First-principles data

r²SCAN run on Fe3Zn in Fm-3m finished: largest atomic moment = 2.89 μB, magnetisation = 1.90 T, size of the spin polarisation at Fermi level = 18 %, lead of parallel spins over the best other order = 123.7 meV per magnetic atom
r²SCAN run on RbScBr3 in P63/mmc finished: volume = 31.8 Å³ per atom
HSEsol run on ordered LiGa0.5Al0.5Se2 in I-4 finished: magnetic moment = 0.00 μB per atom
GGA-PBE run on ZrTaOsIr in Pmmm finished: bulk modulus = 220 GPa
r2SCAN+U+rVV10 run on PbMn2O4 in C2221 finished: formation energy = -1.75 eV per atom
a learned potential, on a structure that the potential relaxed and DFT didn't run on TlAg2C3N3 in P1 finished: volume by a learned potential, on a structure that it relaxed and DFT didn't = 18.74 Å³ per atom, formation energy by a learned potential, on a structure that it relaxed and DFT didn't = 0.439 eV per atom, energy above rivals by a learned potential, on a structure that it relaxed and DFT didn't = 454 meV per atom
HSE run on Rb2PaTaSe6 in Fm-3m finished: computed least direct gap = 0.34 eV, computed band gap with spin-orbit coupling = 0.15 eV
r2SCAN+rVV10 run on Tl3TaS4 in P-43n finished: formation energy = -0.67 eV per atom
r2SCAN+rVV10 run on RaPbCl6 in R-3 finished: volume = 27.1 Å³ per atom
DD-RSH-CAM with spin-orbit coupling run on Ca2Y2Te5 in R-3m finished: computed excess of the least direct gap over the band gap by DD-RSH-CAM = 0.75 eV
r²SCAN run on TiTaP in P-62m finished: volume = 15.3 Å³ per atom
r²SCAN run on FeSi-type cobalt monosilicide, spin-unpolarized finished: bulk modulus = 247 GPa; vs measured: CoSi (P213): bulk modulus = 207 GPa